Simulation summary

trigonal BiSbTe3 (P3m1), +4.5% strain applied along the [11-20] axis; r²SCAN+D3(BJ); average Poisson strain -1.565 %
monoclinic MgMnTe2 (Cm); MACE-MPA-0 (machine-learned potential); bulk modulus K 38 GPa
Y3TiO6 (P-62m), +2% biaxial strain in the (0001) plane, other dimensions held; r²SCAN+rVV10; density of states within about 0.2 eV of the Fermi energy 0.406 states/eV per atom; spin polarization near the Fermi level 78.75 %; maximum site-projected spin moment 0.678 μ_B
monoclinic Ta2O5 (P2_1/m); PBE+D3(BJ); volume per atom 13 Å^3/atom [measured: Ta2O5 (Pmmm): volume 12.73 Å³/atom (diffraction)]
B2 NiSi (Pm-3m); DFT (PBE); density of states within about 0.2 eV of the Fermi energy 0.319 states/eV per atom; mean Fermi velocity ⟨vF⟩ 6.780 10⁵ m/s; energy difference ΔE with respect to the Pnma phase 218.4 meV per atom
MoVS4 (P-6m2); rev-vdW-DF2; net magnetization 0.1 Bohr magnetons per atom
tetragonal Cr2HF (P-4m2); DFT (PBE) (remark: not the ground state); net magnetization 1.4 Bohr magnetons per atom
cubic SrHfSe3 (Pm-3m); DFT (PBEsol); lowest optical phonon frequency at Γ (imaginary shown as negative) -69.35 cm⁻¹